Simulation summary

With DFT (PBEsol), we obtain for ScCo$_2$Ag (P4/mmm) (remark: without LO-TO splitting) a highest Γ-point phonon frequency of 273 1/cm.
With rVV10, we obtain for ZrHf2S3Se3 (P3m1) (remark: without LO-TO splitting) a highest Γ-point phonon frequency of 312 1/cm.
With DFT (PBEsol), we obtain for Ba$_5$Ta$_4$O$_{15}$ (P$\bar{3}$m1) (remark: without LO-TO splitting) a highest Γ-point phonon frequency of 850 1/cm.
With r2SCAN meta-GGA, we obtain for In$_2$Ga$_2$As$_3$Sb (P3m1) (at 0.5 GPa) (remark: without LO-TO splitting) a highest Γ-point phonon frequency of 253 1/cm.
With r2SCAN meta-GGA, we obtain for AuAl (P6/mmm) (remark: without LO-TO splitting) a highest Γ-point phonon frequency of 314 1/cm.
Calculations on Rh2Ni2Mg3In (Fmmm) (+3% biaxial strain in the (100) plane) with r2SCAN meta-GGA (remark: without LO-TO splitting) yield a highest Γ-point phonon frequency of 316 1/cm.
Calculations on LuZr4 (I4/m) with HSEsol (remark: without LO-TO splitting) yield a highest Γ-point phonon frequency of 163 1/cm.
Calculations on Sr2PbSnO6 (P21/c) with MACE-MPA-0 (machine-learned potential) (remark: without LO-TO splitting) yield a highest Γ-point phonon frequency of 633 1/cm.
With HSE06 hybrid DFT, we obtain for In$_2$CO (R$\bar{3}$m) (remark: without LO-TO splitting) a highest Γ-point phonon frequency of 559 1/cm.
With DFT (PBEsol), we obtain for WMoO$_6$ (R3m) (+2% uniaxial strain along [0001]) (remark: without LO-TO splitting) a highest Γ-point phonon frequency of 1034 1/cm.
With r2SCAN meta-GGA, we obtain for CaPdSb$_2$O$_6$ (R3) (remark: without LO-TO splitting) a highest Γ-point phonon frequency of 725 1/cm.
Calculations on KSnFI2 (P21/m) (+3% biaxial strain in the (001) plane) with rVV10 (remark: without LO-TO splitting) yield a highest Γ-point phonon frequency of 368 1/cm.
Calculations on Ca3PCl3 (Pm) (on the lattice of Cd3PCl3) with DFT (PBEsol) (remark: without LO-TO splitting) yield a highest Γ-point phonon frequency of 358 1/cm.
With r²SCAN+rVV10, we obtain for HfPbS$_3$Te (P3m1) (on the lattice of HfSnS3Te) (remark: without LO-TO splitting) a highest Γ-point phonon frequency of 318 1/cm.
Calculations on Sc$_2$ZrN$_3$ (I4/mmm) with HSE06 hybrid DFT (remark: without LO-TO splitting) yield a highest Γ-point phonon frequency of 590 1/cm.
Calculations on NbVFe (Imma) with MACE-MPA-0 (machine-learned potential) (remark: without LO-TO splitting) yield a highest Γ-point phonon frequency of 253 1/cm.
With MACE-MPA-0 (machine-learned potential), we obtain for NiCu$_6$Zn (P4/mmm) (remark: without LO-TO splitting) a highest Γ-point phonon frequency of 235 1/cm.
With PBE0-1/3, we obtain for HgZnSeTe (I2$_1$2$_1$2$_1$) (at 8 GPa) (remark: without LO-TO splitting) a highest Γ-point phonon frequency of 260 1/cm.
Calculations on AuBiS$_2$ (R$\bar{3}$m) with PET-OMat-S (machine-learned potential) (remark: without LO-TO splitting) yield a highest Γ-point phonon frequency of 374 1/cm.
Calculations on Lu2Ge2O7 (C2/m) with DFT (PBEsol) (remark: without LO-TO splitting) yield a highest Γ-point phonon frequency of 953 1/cm.
With PET-OMat-S+D3(BJ) (machine-learned potential), we obtain for MgBiSbF$_{12}$ (P1) (remark: without LO-TO splitting) a highest Γ-point phonon frequency of 672 1/cm.
With DFT (PBEsol), we obtain for NaBaSF (P4/nmm) (+1.2% uniaxial strain along [001]) (remark: without LO-TO splitting) a highest Γ-point phonon frequency of 318 1/cm.
With GFN1-xTB (tight binding), we obtain for wurtzite BP (-1.6% uniaxial strain along [11-20]) (remark: without LO-TO splitting) a highest Γ-point phonon frequency of 806 1/cm. Experimentally, unstrained BP (zinc blende, F-43m) has a highest zone-centre phonon of 794 cm⁻¹ (300 K, Raman scattering).
Calculations on YAl (Cmcm) with MACE-MPA-0 (machine-learned potential) (remark: without LO-TO splitting) yield a highest Γ-point phonon frequency of 273 1/cm.
Calculations on ZrSn2O6 (P-31m) with rigid-ion Morse (force field) (remark: without LO-TO splitting) yield a highest Γ-point phonon frequency of 818 1/cm.
With HSE06 hybrid DFT, we obtain for Y$_6$WO$_{12}$ (R$\bar{3}$) (remark: without LO-TO splitting) a highest Γ-point phonon frequency of 817 1/cm.
With HSE06 hybrid DFT, we obtain for Mg$_2$NiCu (Fm$\bar{3}$m) (remark: without LO-TO splitting) a highest Γ-point phonon frequency of 295 1/cm.
With PET-OMat-S (machine-learned potential), we obtain for MoP (I4$_1$md) (remark: without LO-TO splitting) a highest Γ-point phonon frequency of 423 1/cm. In experiments on MoP (P-6m2), the highest zone-centre phonon is 409 cm⁻¹ (single crystal, Raman at room temperature).
With DFT (PBEsol), we obtain for Y2SiS (R-3m) (remark: without LO-TO splitting) a highest Γ-point phonon frequency of 333 1/cm.
Calculations on Ba$_4$Tl$_3$InP$_4$ (Cm) with DFT (PBEsol) (remark: without LO-TO splitting) yield a highest Γ-point phonon frequency of 238 1/cm.
With HSE06 hybrid DFT, we obtain for antiperovskite Ca$_3$SnO (+1.5% biaxial strain in the (111) plane) (remark: without LO-TO splitting) a highest Γ-point phonon frequency of 282 1/cm.
Calculations on MgHg$_2$Te$_3$ (Imm2) (at 2 GPa) with DFT (PBEsol) (remark: without LO-TO splitting) yield a highest Γ-point phonon frequency of 267 1/cm.